DFT results

compound; symmetry; system; theory; remark; result; experiment
Ca3Au9Sn2; No. 12; neutral Au_Sn center, 28-atom supercell; GGA-PBEsol; -; density of states within about 0.4 eV of the Fermi energy 0.358 states/eV per atom; -
Cu2HgSiSe4; Pmn21; Co substituting for Cu, 1 in 8; HSE06; -; "calculated HOMO-LUMO energy gap ΔEHL 0.636 eV; total magnetization of the cell 2 μB; largest single-site spin moment (m_max) 1.895 μB"; -
Mg2Cd2TeSe3; No. 5; -; HSE06; -; "directionally averaged hole effective mass (harmonic mean) 0.399 m₀; isotropic shear modulus μ (Hill approximation) 16.10 GPa; Young's modulus (Voigt–Reuss–Hill average) 43.28 GPa; formation energy referenced to the I-42d phases of MgCdSe2 and MgCdTe2 9.446 meV per atom; Poisson's ratio (Voigt–Reuss–Hill average) 0.344; polycrystalline P-wave velocity 3.863 km s⁻¹"; -
ordered GaP0.75Sb0.25(010) slab; No. 8; 5.9 Å thin film; AM05; -; ionization potential 5.02 eV; -
HfCo2NiSi5; No. 156; neutral N_i center, 36-atom supercell; HSE06; -; density of states within about 0.4 eV of the Fermi energy 0.287 states/eV per atom; -
Pd13Ni2; P-1; -; vdW-DF; -; "density of states within about 0.4 eV of the Fermi energy 1.569 states/eV per atom; near-EF spin polarization -33.35 %; largest single-site spin moment (m_max) 0.974 μB"; -
Ti3NbC2N2; Pm; Sb substituting for Nb (next to 4 C and 2 N), 1 in 4; PBEsol+DMFT; -; "max. long-lived d moment (PM state) 0.107 μB; maximum equal-time d-shell moment 1.645 μB"; -
stage-2 LiC12; -; atomically thin sheet, layer count 2; rev-vdW-DF2; -; density of states within about 0.2 eV of the Fermi energy 0.136 states/eV per atom; -
IrGeSe(001) slab; No. 4; 14.2 Å thin film; OFR2; doubtful: it includes the strain energy of another functional's geometry; surface energy σ 1.07 J m⁻²; -
Sc2RuNi; Fm-3m; -; r²SCAN; -; formation energy from the elements -0.60 eV/atom; -
A15 V3Ge; No. 223; Mo_V center, 16.7% Mo doping; r²SCAN; -; "lattice parameter a 4.769 Å; average distance from the dopant site to its 14 nearest neighbors 2.772 Å; per-atom volume change ΔV/V0 2.118 %"; -
BaBiS2F; No. 129; -; GGA-PBEsol; -; calculated lowest direct bandgap 0.762 eV; -
BaCaSn(010) slab; No. 62; 10.5 Å thin film; HSE06; -; surface energy σ 0.65 J m⁻²; -
CoPTe(100) slab; No. 14; 11.5 Å thin film; GGA-PBEsol; -; "average nearest-neighbor distance ⟨dNN⟩ 2.253 Å; z_max − z_min of the slab's atomic positions 9.619 Å; shortest nearest-neighbor distance 2.068 Å"; -
LaPd4In2(101) slab; No. 139; 13.1 Å thin film; r²SCAN; -; surface energy σ 1.10 J m⁻²; -
BaMoF6; -; film, in (11-20) orientation,, approximately 11 Å thick, indexed in the ordered unit cell, with Br on the outermost F sites; HISS; -; largest single-site spin moment (m_max) 1.317 μB; -
MgPb2SSe2(010) slab; No. 44; 5.9 Å thin film; PET-OMat-S (machine-learned potential); -; surface energy σ 0.07 J m⁻²; -
Hf3Ti2W3C4; No. 156; neutral V_Hf center (site 2 of 3), pure-element reservoirs, 48-atom supercell; r²SCAN; -; defect formation energy 4.48 eV; -
Sc2BiSe(10-10) slab; No. 166; 5.7 Å thin film; HSE06; doubtful: it includes the strain energy of another functional's geometry; surface energy σ 0.93 J m⁻²; -
TaMn3; No. 156; neutral V_Ta center (next to 12 Mn and 4 Ta), tantalum-rich, 36 atoms/cell; SOGGA; "not the ground state; doubtful: it includes the strain energy of another functional's geometry"; defect formation energy 4.92 eV; -
PdSn; No. 194; -; PET-MAD-S 1.6 (machine-learned potential); -; volume 20.2 A^3/atom; PdSn (Pnma): volume = 18.74 Å³/atom (diffraction)
ordered Si0.5Ge0.375Sn0.125; No. 25; neutral V_Ge center (site 1 of 2), 32-atom supercell; GGA-PBEsol; -; calculated HOMO-LUMO energy gap ΔEHL 0.000 eV; -
Tl4ZrS4; No. 12; Zn_Tl center (4-fold site), 1 out of 12; rVV10; -; energy of substitution 0.90 eV; -
Ni3In(0001) slab; No. 194; 10.4 Å thin film; optB88-vdW; -; "density of states within about 0.2 eV of the Fermi energy 1.273 states/eV per atom; near-EF spin polarization -48.42 %; largest single-site spin moment (m_max) 0.256 μB"; -
HfNb2Si2C5; No. 8; Y_Nb center (site 1 of 2), 1 out of 6; GGA-PBEsol; -; density of states within about 0.4 eV of the Fermi energy 0.330 states/eV per atom; -
In8P2As3Sb3; No. 8; Zn_In center (site 1 of 8), 1 out of 24; HSE06; doubtful; "total magnetization of the cell 0.500 μB; largest single-site spin moment (m_max) 0.050 μB"; -
Cu2Pt2NiAl5; No. 38; -; SevenNet-0 (machine-learned potential); -; highest phonon frequency at q = 0 for the cell used in the calculation 329.3 1/cm; -
Ca2W2N5; C2/m; -; GGA-PBEsol; -; formation energy from the elements -0.86 eV/atom; -
MoNiSi; Pnma; (100) surface, 8.9 Å film; r²SCAN; -; "average nearest-neighbor distance ⟨dNN⟩ 2.340 Å; z_max − z_min of the slab's atomic positions 8.580 Å; shortest nearest-neighbor distance 2.192 Å"; -
LaPtAl; Pnma; (001) surface, 7.8 Å film; MS-PBEl; -; density of states within about 0.2 eV of the Fermi energy 0.898 states/eV per atom; -
Ca2Ir4ZnSi3; No. 115; As_Si center (4-fold site), 1 out of 9; LDA; -; density of states within about 0.4 eV of the Fermi energy 0.367 states/eV per atom; -
Y2HfP3; No. 139; -; SevenNet-l3i5 (machine-learned potential); -; formation energy from the elements -1.46 eV/atom; -